Computed values

Task: estimate the GGA-PBEsol result for CdHgZn2S4 (P3m1).
Answer: C13 47.97 GPa, C33 128.8 GPa, C44 18.82 GPa, Voigt-Reuss-Hill Poisson ratio ν_VRH 0.350, v_L (polycrystal) 4.229 km s⁻¹ and aggregate shear-wave velocity V_S 2.034 km s⁻¹

Task: estimate the r²SCAN result for Ta2BP (P6_3/mmc, No. 194).
Answer: volume 14.0 Å³/atom

Task: estimate the TPSSh result for HfNb2O7 (Pa-3) (at 4 GPa).
Answer: calculated E_g (direct) 5.029 eV

Q: What does GGA-PBEsol give for Ge2N2O (Cmc2_1, No. 36)?
A: The Γ-point frequency of the computational cell's topmost phonon branch is 881.1 cm-1.

Q: What does r²SCAN give for Pd3CdMgSi (R3m, No. 160) (+1.6% uniaxial strain along [1-100])?
A: The volume is 16.3 Å³/atom.

Task: estimate the PET-MAD-S 1.6 (machine-learned potential) result for CuCa2O3 (Immm, No. 71) (+1.5% uniaxial strain along [001]) (remark: without LO-TO splitting).
Answer: ω_max(Γ) 673 cm-1
As measured, unstrained CuCa2O3 (Immm) has a highest zone-centre phonon of 670 cm⁻¹ (powder, FTIR transmission).

Task: estimate the GGA-PBEsol result for NbTiSi4 (F222, No. 22).
Answer: formation energy per atom -0.67 eV/atom

Task: estimate the r²SCAN result for CuAu2Mg3 (Cmmm, No. 65).
Answer: formation energy per atom -0.43 eV/atom

Task: estimate the GGA-PBEsol result for Ag2CO3 (P2_1/m, No. 11).
Answer: formation energy per atom -0.77 eV/atom
Experiment gives it a formation enthalpy of -506 kJ/mol, or -0.874 eV/atom (monoclinic, 298 K).

Q: What does r2SCAN+D3(BJ)-ATM give for Mg3HgSe3Te (P3m1, No. 156) (-2.4% biaxial strain in the (11-20) plane)?
A: The calculated E_g (direct) is 1.004 eV.

Q: What does mBJ give for ZnAg2GeS2Se2 (Fmm2, No. 42)?
A: The average electron effective mass is 0.23 m0.

Q: What does GGA-PBEsol give for CuPS3 (P4_2/mnm, No. 136) (at 8 GPa) (remark: without LO-TO splitting)?
A: The ω_max(Γ) is 584 cm-1.

Task: estimate the GGA-PBEsol result for Al2BP3 (P3m1, No. 156).
Answer: lowest ω_opt(Γ) (< 0 if imaginary) 87.83 cm-1, Tr(κ_L)/3 at 300 K 29.55 W/m·K, in-plane (⊥ c) lattice thermal conductivity at 300 K 29.92 W/m·K, lattice thermal conductivity parallel to c (300 K) 28.80 W/m·K and average κ_L at 300 K (isotopically pure) 29.66 W/m·K

Task: estimate the SevenNet-l3i5 (machine-learned potential) result for Al3MgBa (I-4m2, No. 119) (remark: without LO-TO splitting).
Answer: ω_max(Γ) 271 cm-1

Task: estimate the r²SCAN result for K3CsFr2I6 (C2/m, No. 12).
Answer: volume 52.4 Å³/atom

Q: What does GGA-PBEsol give for CuHf2B2 (Cmmm, No. 65)?
A: The B_0 is 188 GPa.

Q: What does r²SCAN give for CoSrO2 (P3_121, No. 152)?
A: The formation energy per atom is -2.01 eV/atom.

Task: estimate the GGA-PBEsol result for AgYBaTe3 (Cmcm, No. 63) (remark: doubtful).
Answer: static dielectric constant 17.9

Task: estimate the r²SCAN result for rutile HfO2 (-2% biaxial strain in the (001) plane).
Answer: lowest ω_opt(Γ) (< 0 if imaginary) 86.14 cm-1, Tr(κ_L)/3 at 300 K 24.08 W/m·K, in-plane (⊥ c) lattice thermal conductivity at 300 K 21.27 W/m·K, lattice thermal conductivity parallel to c (300 K) 29.69 W/m·K and average κ_L at 300 K (isotopically pure) 24.19 W/m·K
In experiments on unstrained HfO2 (phase not stated), the thermal conductivity is 1.7 W/(m K) and the thermal conductivity is 1.67 W/(m K) (311 K).

Q: What does PBEsol+SOC give for orthorhombic CuGeO3 (+1% biaxial strain in the (001) plane) (remark: not the ground state)?
A: The magnetization M is 0.20 μB per atom.

Task: estimate the r²SCAN result for MgBaPO4F (C2/c, No. 15).
Answer: static dielectric constant 21.9

Q: What does OFR2 give for Ni2YSi2 (I4/mmm, No. 139) (+2% biaxial strain in the (110) plane, other dimensions held)?
A: The average DOS within approximately ±0.2 eV of the Fermi level is 0.642 states/eV per atom, the energy relative to the unstrained structure is 11.13 meV atom⁻¹ and the mean in-plane stress (negative in compression) is 6.030 GPa.

Task: estimate the GGA-PBEsol result for AgCo3Mo2 (P-6m2, No. 187).
Answer: volume 13.0 Å³/atom

Q: What does SevenNet-l3i5 (machine-learned potential) give for NbTi2 (Fd-3m)?
A: The lowest ω_opt(Γ) (< 0 if imaginary) is -30.24 cm-1.

Task: estimate the TPSS result for InCu (Cmcm).
Answer: average DOS within approximately ±0.2 eV of the Fermi level 0.297 states/eV per atom and average Fermi velocity 11.51 10⁵ m/s

Q: What does HSE give for Al2CaC2 (P-3m1, No. 164) (-3.6% biaxial strain in the (0001) plane, other dimensions held)?
A: The calculated E_g (direct) is 2.840 eV.

Task: estimate the LAK result for AuV (P4/nmm, No. 129).
Answer: average DOS within approximately ±0.2 eV of the Fermi level 0.662 states/eV per atom, degree of spin polarisation around E_F 22.53 % and highest spin moment of any atom 0.924 μB

Q: What does B1WC give for Ba3OS2 (P-3m1, No. 164) (+2.4% uniaxial strain along [1-100])?
A: The calculated E_g (direct) is 3.179 eV.

Q: What does HSEsol give for FeBiO3 (Pm, No. 6) (remark: not the ground state)?
A: The volume is 13.2 Å³/atom.
Experiment gives FeBiO3 (R3c) a volume of 12.47 Å³/atom (295 K, diffraction).

Q: What does PBEsol+D3(BJ) give for B5N3PAs (Imm2)?
A: The calculated band gap is 0.36 eV.

Q: What does HSE give for BaGeO3 (R-3, No. 148) (-0.5% biaxial strain in the (11-20) plane)?
A: The calculated E_g (direct) is 5.390 eV.

Task: estimate the TASK result for AlGaN2 (Pmc2_1, No. 26) (-3% biaxial strain in the (001) plane, other dimensions held).
Answer: calculated E_g (direct) 4.734 eV